First-principles data

lithium aluminum vanadium oxide (Li3Al2VO6) (C2/m) by r²SCAN+U => mean atomic volume 8.4 Å^3/atom
lutetium orthoaluminate (C2/c) by HSE06 hybrid DFT => mean atomic volume 12.3 Å^3/atom
CsAg2F5 (C2/c) by r²SCAN+rVV10 => mean atomic volume 17.8 Å^3/atom
H2 Mg1 O4 Sn1 (P21/c) by r²SCAN+rVV10 => mean atomic volume 8.8 Å^3/atom
cesium hafnium fluoride (CsHfF5) (P4/mmm) by r2SCAN meta-GGA => mean atomic volume 21.6 Å^3/atom
actinium platinum antimonide (AcPtSb) (F-43m) by optB86b-vdW => mean atomic volume 28.7 Å^3/atom
lithium cobalt fluoride (Li7Co2F11) (P-1) by r²SCAN+rVV10 => mean atomic volume 9.4 Å^3/atom
Li2Te2O5 (Pccn) by r2SCAN meta-GGA => mean atomic volume 14.4 Å^3/atom [experimental value: volume = 14.24 Å³/atom (diffraction)]
thallium indium chloride (TlIn3Cl4) (Pm-3m) by DFT (PBE) => mean atomic volume 34.1 Å^3/atom
cesium strontium silicide (Cs2Sr3Si8) (R-3m) by r2SCAN meta-GGA => mean atomic volume 37.2 Å^3/atom
telluronevskite (Bi3TeSe2) (P-3m1) by r²SCAN+D4 => mean atomic volume 32.0 Å^3/atom
thallous selenite (P-3m1) by r2SCAN meta-GGA => mean atomic volume 20.9 Å^3/atom
As1 Cr1 Mn1 O6 (P42nm) by PBE+U => mean atomic volume 9.8 Å^3/atom
monopotassium phosphate (Cc) by r²SCAN+rVV10 => mean atomic volume 11.7 Å^3/atom [experimental value: KH2PO4 (Fdd2): volume = 11.85 Å³/atom (diffraction)]
Au1 Cl1 F1 (I-42d) by rev-vdW-DF2 => mean atomic volume 20.9 Å^3/atom
sodium magnesium arsenide (NaMgAs) (F-43m) by r2SCAN meta-GGA => mean atomic volume 22.8 Å^3/atom [experimental value: NaMgAs (P4/nmm): volume = 23.26 Å³/atom (diffraction)]
Ge1 Rh2 S3 (P21) by DFT (PBE) => mean atomic volume 16.1 Å^3/atom
FeCo2Ni (I-4) by r2SCAN meta-GGA => mean atomic volume 11.0 Å^3/atom
K2FeSiO4 (I-4) by r²SCAN+rVV10 => mean atomic volume 14.7 Å^3/atom
As1 H1 La1 Mo1 (P4/nmm) by r2SCAN meta-GGA => mean atomic volume 17.9 Å^3/atom
Al1 Cl4 Sb2 Te2 (P-1) by r²SCAN+rVV10 => mean atomic volume 30.6 Å^3/atom
magnesium cadmium tungsten nitride (MgCdW3N6) (R3) by DFT (PBE) => mean atomic volume 11.6 Å^3/atom
elemental magnesium (I4/mmm) by r2SCAN meta-GGA => mean atomic volume 22.5 Å^3/atom [experimental value: Mg (P63/mmc): volume = 23.79 Å³/atom (diffraction)]
Ti-Co-Be compound Ti5Co8Be3 (Pm-3m) by r2SCAN meta-GGA => mean atomic volume 11.4 Å^3/atom
cobalt iron oxide (CoFe5O8) (P2/c) by r²SCAN+U => mean atomic volume 10.7 Å^3/atom
sodium lithium barium fluoride (NaLiBa2F6) (Fm-3m) by r2SCAN meta-GGA => mean atomic volume 13.6 Å^3/atom
Ca4 F4 Mg1 Se3 (R-3m) by r2SCAN meta-GGA => mean atomic volume 18.7 Å^3/atom
silver iron palladium fluoride (AgFePdF6) (P312) by r²SCAN+U => mean atomic volume 14.4 Å^3/atom
Li4NH (I41/a) by r2SCAN meta-GGA => mean atomic volume 9.6 Å^3/atom [experimental value: volume = 9.79 Å³/atom (293 K, diffraction)]
barium dysprosium oxide (Ba3Dy4O9) (R32) by r2SCAN meta-GGA => mean atomic volume 17.0 Å^3/atom [experimental value: Ba3Dy4O9 (R3): volume = 17.13 Å³/atom (diffraction)]
silver bismuth ditelluride (P63mc) by r²SCAN+rVV10 => mean atomic volume 29.2 Å^3/atom [experimental value: AgBiTe2 (P-3m1): volume = 29.89 Å³/atom (diffraction)]
strontium mercury fluoride (SrHg2F6) (Immm) by r²SCAN+rVV10 => mean atomic volume 14.7 Å^3/atom